| Crystal | Space group | Case | Theory | Remark | Result | lab value |
|---|---|---|---|---|---|---|
| Sn$_{2}$Hf$_{2}$S$_{5}$Se$_{3}$ | No. 156 | point defect Al$_{Sn}$ (next to 3 S and 3 Se), 1 in 6 | MACE-MPA-0+D3(BJ) (machine-learned potential) | - | substitution energy -0.8 eV | - |
| Sn$_{6}$In$_{5}$ | No. 12 | - | r2SCAN meta-GGA | - | volume 28 Å³/atom | - |
| BaN3Cl | P21/m | neutral Ar interstitial, 30-atom cell | DFT (PBEsol) | - | theoretical widest gap near the Fermi level 4.109 eV; theoretical gap between filled and empty levels 4.109 eV | - |
| Ba2SrAg2 | P4/mbm | neutral Sr-on-Ag antisite, 30-atom cell | r2SCAN meta-GGA | - | density of states within about 0.4 eV of the Fermi level 0.870 states/eV per atom | - |
| VTaSi | No. 62 | (001)-oriented surface, 11.8 Å film | r2SCAN meta-GGA | - | mean distance to the nearest neighbour 2.487 Å; distance between the film's outermost nuclei 10.21 Å; shortest distance between two atoms 2.421 Å | - |
| indium(III) phosphide | No. 194 | - | PET-OMat-S (machine-learned potential) | - | volume 22 Å³/atom | InP (F-43m): volume = 25.27 Å³/atom (diffraction) |
| ZnHgSSe | No. 8 | - | vdW-DF-C09 | - | energy of formation -0.5 eV/atom | - |
| monoclinic ordered BeHg0.5Zn0.5Se2 | Cm | - | CHGNet 0.3.0 (machine-learned potential) | - | volume 21 Å³/atom | - |
| WSTe | - | atomically thin sheet | DFT (PBEsol) | - | electron affinity 3.7 eV | - |
| Bi2Sb2S3Se3 | - | Sn substituting for Sb (6-fold site) in a sheet, 1 in 12 | HSE06 hybrid DFT | doubtful | electron affinity 4.5 eV | - |
| Al$_{3}$RhIr$_{2}$Hf$_{3}$ | No. 189 | - | MACE-MPA-0 (machine-learned potential) | - | lowest optical phonon at the zone centre (negative if imaginary) 88.01 cm⁻¹ | - |
| delafossite CuScO$_{2}$ | No. 166 | (11$\bar{2}$0)-oriented surface, 8.0 Å film | PET-OMAD-S+D3(BJ) (machine-learned potential) | - | surface energy 1.5 J/m2 | - |
| SrLa3Au4 | P4/mmm | neutral Sr-on-La antisite (site 2 of 3), 32-atom cell | r2SCAN meta-GGA | - | mean outward shift of the defect site's first shell of neighbours 0.090 Å; largest shift of a host atom 0.090 Å | - |
| FeCo | No. 67 | - | EAM (force field) | - | volume 11 Å³/atom | FeCo (Pm-3m): volume = 11.66 Å³/atom (diffraction) |
| WCo$_{2}$Ge$_{2}$ | No. 69 | - | WC | - | density of states within about 0.4 eV of the Fermi level 0.894 states/eV per atom | - |
| monoclinic aluminium niobate | - | point defect Ta$_{Nb}$, 1 in 6 | HSE06 hybrid DFT | doubtful: it includes the strain energy of another functional's geometry | substitution energy -0.5 eV | - |